Cu2HgSnS2Te2 (space group #42) | MACE-MPA-0 (machine-learned potential) | volume 26.4 Å³ per atom
VC (space group P-6m2) | DFT-LDA | net magnetic moment 0.00 μB per atom
Fe3B (space group Pnma), +1% biaxial strain in the (010) plane | PBEsol+DMFT | largest lasting moment of a d shell in the paramagnet 1.333 μB | largest instantaneous moment of a d shell 2.139 μB | mass enhancement of the quasiparticles 2.441
IrNiCu2 (space group #12) | r2SCAN+rVV10 (remark: doubtful: it includes the strain energy of another functional's geometry) | formation energy 0.07 eV per atom
C12H10Cl2CdN2O4 (space group #2) | HSE06+D3 | calculated band gap 3.85 eV
LuTaO4 (space group #36) | DFT (PBEsol) | formation energy -3.22 eV per atom
K5HCl4 (space group #166) | PET-MAD-S 1.6 (machine-learned potential) | lowest optical phonon at the zone centre (negative if imaginary) 46.31 cm⁻¹
Hf3Ta2TiN6 (space group #156) | SOGGA | formation energy -1.69 eV per atom
KTlO (space group #12), +1.6% strain applied along the [100] axis | r2SCAN meta-GGA | hole mass (harmonic mean over directions) 1.539 m_e | energy relative to the unstrained cell 0.384 meV/atom | uniaxial stress, positive in tension 0.455 GPa
C16H48Ge4Tl2P2 (space group #2) | r2SCAN+D3(BJ) (remark: doubtful: the cell isn't fully relaxed) | formation energy -0.14 eV per atom
Cs2HfF4Cl2 (space group #12) | DD-RSH-CAM | calculated smallest direct gap 9.928 eV
LuLiSn2 (space group #129), in the unit cell of LuZnSn2 | HSE06 hybrid DFT | bulk modulus 55 GPa
NiPt3Se4 (space group Fmmm), on the lattice of NiPt3S4 | HSE06 hybrid DFT | calculated band gap 0.92 eV
TaSi3C4 (space group #38) | DFT (PBEsol) | volume 11.3 Å³ per atom
thiogallate-type CdAl2Se4, -0.8% isotropic strain within the (001) plane | r2SCAN meta-GGA | strain normal to the (001) plane 0.938 %
rock salt SiC | GFN1-xTB (tight binding) | volume 9.2 Å³ per atom [expt.: SiC (51-layer polytype, R3m): volume = 10.34 Å³/atom (diffraction)]
CrSi (space group #14), -1% strain applied along the [100] axis | DFT-LDA | density of states within about 0.2 eV of the Fermi level 0.669 states/eV per atom
Co8NiPt (space group #156) | PET-OMat-S (machine-learned potential) | shear modulus (Hill average) 95.22 GPa | Young's modulus (Hill average) 242.0 GPa | elastic constant C11 325.8 GPa | elastic constant C12 123.2 GPa | elastic constant C13 89.08 GPa | elastic constant C33 331.1 GPa
AgMn2GaSe4 (space group I-42m), on the lattice of AgZn2GaSe4 | r2SCAN meta-GGA | net magnetic moment 1.25 μB per atom
K2AgLaCl6 (space group #225) | WC | volume 31.3 Å³ per atom
MnAl (space group #123) | WC | net magnetic moment 1.12 μB per atom
Sc6SnGeS4 (space group #12), +2% strain applied along the [010] axis | DFT (PBEsol) | volume 18.7 Å³ per atom
Ca2HfBiO6 (space group #146), +3% strain applied along the [1-100] axis | DFT (PBEsol) | volume 14.0 Å³ per atom
PbTi2SnO6 (space group #38), -0.5% strain applied along the [100] axis | r2SCAN meta-GGA | hole mass (harmonic mean over directions) 0.604 m_e | energy relative to the unstrained cell 0.101 meV/atom | uniaxial stress, positive in tension -0.612 GPa